With DFT (PBEsol), we obtain for AlN (F-43m, no. 216) an atomic volume of 10.5 Å3/atom. When AlN (P63mc) is measured, the volume is 10.43 Å³/atom (diffraction). With DFT-LDA, we obtain for CaMg5As4 (P-3m1, no. 164) ((10-10) biaxial strain, ε = -3%) an atomic volume of 20.5 Å3/atom. With DFT (PBEsol), we obtain for Al (R-3m, no. 166) (remark: doubtful: two programs disagree under PBEsol) an atomic volume of 23.2 Å3/atom. In the lab, Al (Fm-3m) shows a volume of 16.41 Å³/atom (diffraction). Calculations on TiPdNiIn (F-43m, no. 216) with r²SCAN+rVV10 yield an atomic volume of 15.1 Å3/atom. With DFT (PBEsol), we obtain for Al2PSb (R3m, no. 160) (uniaxial strain ε = +0.75% along [0001]) an atomic volume of 24.7 Å3/atom. Calculations on Ni5In (P-62m) with DFT (PBEsol) yield an atomic volume of 11.8 Å3/atom. Calculations on Ba3NiO4 (R-3c) with PET-OMat-S (machine-learned potential) yield an atomic volume of 19.2 Å3/atom. With DFT (r2SCAN), we obtain for Ba2CuO2F (R-3m) (-1% biaxial strain in the (0001) plane) an atomic volume of 21.4 Å3/atom. Calculations on MgSn2HgTe4 (P2/m, no. 10) with DFT (PBEsol) yield an atomic volume of 28.8 Å3/atom. Calculations on SnSb2Te4 (R-3m, no. 166) with DFT-LDA yield an atomic volume of 30.8 Å3/atom. Experiment gives SnSb2Te4 (R-3m) a volume of 31.94 Å³/atom (diffraction). Calculations on Sc2CuAgSe4 (Cm, no. 8) with DFT (PBEsol) yield an atomic volume of 21.2 Å3/atom. With HISS, we obtain for Lu2Pt2Al (Immm, no. 71) an atomic volume of 19.9 Å3/atom. Calculations on NaLi2YSb2 (P-3m1, no. 164) with MACE-MPA-0 (machine-learned potential) yield an atomic volume of 22.9 Å3/atom. With DFT (r2SCAN), we obtain for CuAl3 (C2/c, no. 15) an atomic volume of 14.7 Å3/atom. Calculations on chalcopyrite MgGeP2 with MS0 yield an atomic volume of 22.0 Å3/atom. With DFT (PBEsol), we obtain for Y4HfRu (P4/mmm, no. 123) an atomic volume of 25.9 Å3/atom. Calculations on Au2ZnSnSe3S (Cm, no. 8) with hybrid DFT (HSE06) yield an atomic volume of 25.3 Å3/atom. With mBEEF, we obtain for V5Ge (Cmmm, no. 65) (at a pressure of 10 GPa) an atomic volume of 12.6 Å3/atom. Calculations on rhombohedral perovskite BiAlO3 ((11-20) biaxial strain, ε = +1.6%) with optB88-vdW yield an atomic volume of 11.8 Å3/atom. With GFN1-xTB (tight binding), we obtain for Ga4P2AsSb (P3m1) an atomic volume of 24.3 Å3/atom. With rVV10, we obtain for MgHfN2 (R-3m) an atomic volume of 11.5 Å3/atom. With PET-OMat-S (machine-learned potential), we obtain for ScAlN2 (P3m1, no. 156) (at a pressure of 10 GPa) an atomic volume of 11.3 Å3/atom. With SevenNet-l3i5 (machine-learned potential), we obtain for In2SSe2 (I4_1md, no. 109) an atomic volume of 35.4 Å3/atom. Calculations on SnS2 (Fd-3m, no. 227) with DFT (r2SCAN) yield an atomic volume of 23.7 Å3/atom.